Computed values

ScInAl2N4 (P3m1, No. 156) ((10-10)-plane biaxial strain: -2%) was studied in GW (G0W0@PBE), where its theoretical electronic band gap equals 2.57 eV.
Within HSE06@PBE, a 2D sheet of HfSn3S8 (-1% in-plane biaxial strain) is found to have a theoretical electronic band gap of 1.81 eV.
CoAl2 (P-3m1, No. 164) was studied in r²SCAN, where its near-Fermi-level density of states (DOS, window half-width ≈ 0.2 eV) equals 0.444 states/eV per atom, its Fermi velocity averaged over the Fermi surface equals 5.504 10⁵ m/s, its spin polarization around the Fermi energy equals -22.01 % and its largest local magnetic moment (spin contribution) equals 0.983 Bohr magnetons.
Within GGA-PBEsol, Y2Sc3Al2InN8 (Pmm2, No. 25) (shear strain of +5.4% between the [100] and [010] directions) is found to have a harmonic mean of the directional hole effective masses of 0.421 mₑ.
A sheet of WMoS4 was studied in HSE06@PBE, where its electron affinity (EA) equals 3.74 eV.
Within r²SCAN, InBP2 (P-4m2) is found to have an E_form of -0.04 eV per atom.
LiBiO2 (P-6m2) was studied in r2SCAN+D3(BJ), where its volume equals 15.3 Å3/atom. Experimentally, LiBiO2 (Ibam) has a volume of 14.51 Å³/atom (diffraction).
cubic hafnia was studied in MS2, where its E_form equals -3.47 eV per atom. In experiments on HfO2 (monoclinic, P21/c), the formation enthalpy is -1113 kJ/mol (298 K).
Pb2Sn4Se3Te3 (P2/m, No. 10) ((001)-plane biaxial strain: -1.2%) was studied in DFT-LDA, where its total energy per atom referenced to zero strain equals 2.116 meV/atom and its mean biaxial stress (tension positive) equals -0.986 GPa.
ScGaN2 (P4/mmm, No. 123) was studied in GGA-PBEsol, where its volume equals 10.5 Å3/atom.
Al4Te2SeS (P3m1) was studied in PBE+D3(BJ), where its volume equals 26.6 Å3/atom.
TiSiC2 (P63mc, No. 186) ((0001)-plane biaxial strain: -2%) was studied in GW (G0W0@PBEsol), where its theoretical electronic band gap equals 1.23 eV.
Ti5NiSnGe (Amm2, No. 38) was studied in GGA-PBE, where its volume equals 16.5 Å3/atom.
AgSn2Sb2 (P-3m1, No. 164) (pressurized to 2 GPa) was studied in DFT-LDA, where its near-Fermi-level density of states (DOS, window half-width ≈ 0.2 eV) equals 0.499 states/eV per atom.
Within MACE-MPA-0 (machine-learned potential), Li2InGaO4 (C2/m, No. 12) (remark: without LO-TO splitting) is found to have a highest optical phonon frequency at Γ of 541 cm-1.
ErCuSn (F-43m, No. 216) was studied in SevenNet-0 (machine-learned potential), where its E_form equals -0.61 eV per atom.
Within RPBE, ScGaP2 (P3m1, No. 156) is found to have an electron effective mass m* of 0.82 mₑ.
Within GGA-PBE, germanium monosulfide (R3m, No. 160) ((0001)-plane biaxial strain: -1.5%) is found to have a volume of 20.9 Å3/atom. In the lab, unstrained GeS (Pnma) shows a volume of 20.48 Å³/atom (diffraction).
In2GaAlN4 (P3m1, No. 156) ((0001)-plane biaxial strain: +0.8%) was studied in MACE-MPA-0 (machine-learned potential), where its total energy per atom referenced to zero strain equals 1.281 meV/atom and its mean biaxial stress (tension positive) equals 1.895 GPa.
Within r²SCAN, gamma-TiCu (P4/nmm, No. 129) (uniaxial strain ε = +0.75% along [110]) is found to have a mean lateral strain ε_lat of -0.189 %.
TaSiC2 (P3m1, No. 156) was studied in GGA-PBEsol, where its E_form equals 0.02 eV per atom.
NaCl-type scandium arsenide was studied in PET-OMat-S (machine-learned potential), where its bulk modulus B_0 equals 83 GPa.
A 2D sheet of molybdenum diselenide was studied in MS2, where its wavenumber of the lowest-lying optical phonon at the Brillouin zone centre (negative if imaginary) equals 169.9 cm-1.
Within HSE06@PBE, a 2D sheet of lead(II) bromide is found to have an electron affinity (EA) of 3.93 eV.